Simulation summary

Calculations on hexagonal Al<sub>5</sub>C<sub>3</sub>N (space group P6<sub>3</sub>mc) (uniaxial strain ∥ [11-20]: +1%) with DFT-LDA yield a calculated energy band gap of 0.6 eV. When unstrained Al5C3N (alloy, P63/mmc) is measured, the band gap is 2.2 eV.
Calculations on monoclinic Na<sub>2</sub>AcLuSe<sub>4</sub> (space group P2/m) with MN15 (remark: doubtful: the cell isn't fully relaxed) yield a calculated energy band gap of 4.1 eV.
Calculations on monoclinic Ba<sub>2</sub>H<sub>2</sub>Br<sub>3</sub>Cl (space group Pm) with DD-r2SCANH yield a calculated energy band gap of 7.4 eV.
Calculations on trigonal W<sub>2</sub>S<sub>3</sub>Te (space group P3m1) (uniaxial strain ∥ [11-20]: +2%) with HSE06+D3(BJ) yield a calculated energy band gap of 0.7 eV.
Calculations on tetragonal Sr<sub>2</sub>SSe (space group P4/mmm) with TASK yield a calculated energy band gap of 3.9 eV.
With RS-DDH, we obtain for rhombohedral GdGa<sub>3</sub>O<sub>6</sub> (space group R3) (uniaxial ε_[0001] = +2.4%, ε<sub>⊥</sub> = 0) a calculated energy band gap of 4.7 eV.
Calculations on tetragonal Ba<sub>2</sub>Zn (space group I4/mmm) with HSE06 hybrid DFT yield a calculated energy band gap of 0.0 eV.
With HSE06 hybrid DFT, we obtain for SiSeS (space group I212121) a calculated energy band gap of 3.6 eV.
With SCAN+rVV10, we obtain for Ca2Nb2O7 (space group C2/m) a calculated energy band gap of 4.5 eV. When Ca2Nb2O7 (phase not stated) is measured, the band gap is 4.3 eV (powder).
Calculations on trigonal CdZn<sub>3</sub>S<sub>3</sub>Te (space group P3m1) (uniaxial strain ∥ [1-100]: -0.75%) with PBEsol+U yield a calculated energy band gap of 0.2 eV.
With HSE06 hybrid DFT, we obtain for CaAgRhH6 (space group F-43m) (-1.5% uniaxial strain along [001]) a calculated energy band gap of 3.3 eV.
Calculations on tetragonal BaPt<sub>2</sub>Cu<sub>4</sub> (space group I4/mmm) with HSE03 yield a calculated energy band gap of 0.0 eV.